When tetragonal Cs2NaScCl6 (P4/mmm) (P4/mmm-type order, 33% pairs of dissimilar atoms) is calculated with MACE-MPA-0 (machine-learned potential), the cell volume per atom is 33 A^3/atom.
When rhombohedral CaSiF6 (R-3) is calculated with DFT-HSE06, the theoretical band gap is 9.8 eV.
We ran rVV10 on tetragonal CS2 (P42/mnm) (ε_biax = +1.5% in the (001) plane) (remark: doubtful) and found that its directional harmonic mean hole mass ⟨1/mh*⟩⁻¹ is 1.178 m₀.
We ran DFT-r2SCAN on AlB2-type TaB2 (P6/mmm) (+1.2% uniaxial strain along [11-20]) and found that its average transverse strain is -0.310 %.
When rhombohedral Zr3O (R-3c) is calculated with DFT (LDA), the density of electronic states g(E) within roughly 0.2 eV on either side of the Fermi level is 0.465 states/eV per atom.
When trigonal PbMn2SeTe2 (P3m1) is calculated with DFT-r2SCAN (remark: not the ground state), the ρ is 5.344 g/cm^3, the average nearest-neighbor distance ⟨dNN⟩ is 2.746 Å, the lattice parameter a is 4.397 Å, the c-axis length is 12.09 Å and the average Mn-site bond length (4 nearest neighbors) is 2.696 Å.
We ran rVV10 on monoclinic C4H6Se (C2/c) (remark: without LO-TO splitting) and found that its highest phonon wavenumber at q = 0 (without LO–TO splitting) is 3048 cm⁻¹.
When C20H16Br4FeS8Se8 (P-1) (-0.5% uniaxial strain along [010]) is calculated with SOGGA, the density of electronic states g(E) within roughly 0.4 eV on either side of the Fermi level is 0.127 states/eV per atom, the spin polarization ratio near the Fermi energy is -43.84 % and the largest on-site spin moment is 3.609 Bohr magnetons.
When cubic ZrCu4Zn (F-43m) is calculated with DFT-HSE06, the formation enthalpy is -0.1 eV atom⁻¹.
We ran r²SCAN+D3(BJ) on monoclinic BiSeI (P21/m) (ε_biax = +0.5% in the (100) plane) and found that its cell volume per atom is 36 A^3/atom. In experiments on unstrained BiSeI (Pnma), the volume is 32.34 Å³/atom (293 K, diffraction).
We ran MACE-MPA-0 (machine-learned potential) on rhombohedral ScIr2Ga4 (R-3m) and found that its bulk elastic modulus is 127 GPa.
When ilmenite-type MgGeO3 (-1% uniaxial deformation along [1-100]) is calculated with rigid-ion Morse (force field), the cell volume per atom is 10 A^3/atom. In the lab, unstrained MgGeO3 (R-3) shows a volume of 9.67 Å³/atom (diffraction).
When tetragonal Al2SbBi (P-4m2) (lattice parameters set to Ga2SbBi values) is calculated with DFT-r2SCAN, the second-order elastic constant C33 is 80.35 GPa, the second-order elastic constant C44 is 37.88 GPa, the Poisson's ratio from the Hill-averaged bulk and shear moduli is 0.266, the polycrystalline longitudinal elastic wave velocity vl is 4.201 km s⁻¹, the S-wave velocity of the polycrystalline material is 2.372 km s⁻¹ and the ΘD (elastic) is 251.7 K.
When CrB-type MnB is calculated with WC, the total magnetic moment per atom is 0.8 Bohr magnetons per atom. Measurements on it find a saturation moment per atom of 0.77 μB (10 K, vibrating-sample magnetometry).
We ran DFT-HSE06 on tetragonal SrMgPF (P4/nmm) and found that its theoretical min. direct gap is 2.490 eV.
We ran DFT-PBEsol on orthorhombic VSnS3Se (Ima2) (ε_biax = -1% in the (001) plane) and found that its lattice parameter a is 7.675 Å, its unit cell dimension b is 10.18 Å, its c-axis length is 6.566 Å, its ρ is 4.463 g/cm^3, its average nearest-neighbor distance ⟨dNN⟩ is 2.395 Å and its distance from selenium to the closest atom in its first coordination shell is 2.519 Å.
We ran r²SCAN0 on Cu3Al2GaSe6 (C2) and found that its theoretical min. direct gap is 2.546 eV.
When rhombohedral Ge7Si6C (R3m) is calculated with DFT-PBEsol, the density of electronic states g(E) within roughly 0.4 eV on either side of the Fermi level is 0.088 states/eV per atom.
When monoclinic YVOSe2 (C2/m) (NSP calculation) is calculated with DFT-r2SCAN, the density of electronic states g(E) within roughly 0.2 eV on either side of the Fermi level is 1.299 states/eV per atom.
We ran DFT-r2SCAN on Nb4PbGaC2 (P-6m2) and found that its theoretical band gap is 0.0 eV.
We ran DFT-r2SCAN on rhombohedral TlGaF6 (R-3) and found that its ρ is 6.072 g/cm^3, its lattice parameter a is 5.088 Å, its c-axis length is 14.20 Å and its average Tl-site bond length (6 nearest neighbors) is 2.175 Å.
When AlB2-type ZrB2 (P6/mmm) (-1% uniaxial deformation along [1-100]) is calculated with DFT-r2SCAN, the density of electronic states g(E) within roughly 0.2 eV on either side of the Fermi level is 0.102 states/eV per atom, the elastic strain energy is 1.757 meV atom⁻¹ and the σ_uniaxial (tensile > 0) is -5.590 GPa.
When tetragonal Rb2TiCl5 (P4/mmm) is calculated with DFT-PBEsol, the total magnetic moment per atom is 0.1 Bohr magnetons per atom.
We ran DFT-PBEsol on monoclinic Al2ZnSnN4 (Pm) (lattice parameters set to Sc2ZnSnN4 values) and found that its bulk elastic modulus is 81 GPa.
We ran OFR2 on monoclinic Sr2RuFeO6 (C2/m) and found that its density of electronic states g(E) within roughly 0.2 eV on either side of the Fermi level is 0.357 states/eV per atom, its spin polarization ratio near the Fermi energy is 19.68 % and its largest on-site spin moment is 3.110 Bohr magnetons.
We ran r²SCANh on monoclinic LiGaSnSe4 (C2) and found that its theoretical band gap is 2.5 eV.
When Mn3AsCl2Br (Pm) (on the lattice of Cd3AsCl2Br) is calculated with DFT-HSE06, the theoretical band gap is 1.4 eV.
When monoclinic AlInB8P6Sb4 (Pm) (-2% uniaxial deformation along [010]) is calculated with PET-OMat-S (machine-learned potential), the cell volume per atom is 16 A^3/atom.
We ran DFT-PBEsol on monoclinic TlRbK2Cl4 (P2/m) (remark: doubtful) and found that its directional harmonic mean hole mass ⟨1/mh*⟩⁻¹ is 1.682 m₀.
When monoclinic In3NAsSb (Cm) is calculated with DFT (LDA) (remark: doubtful: it includes the strain energy of another functional's geometry), the energy relative to the Cm ordering with 33% unlike pairs is -0.682 meV atom⁻¹.
When IrRe3 (Pm-3m) is calculated with DFT (LDA), the formation enthalpy is -0.1 eV atom⁻¹.
We ran rev-vdW-DF2 on a freestanding sheet of PtSeTe and found that its work function φ is 5.1 eV.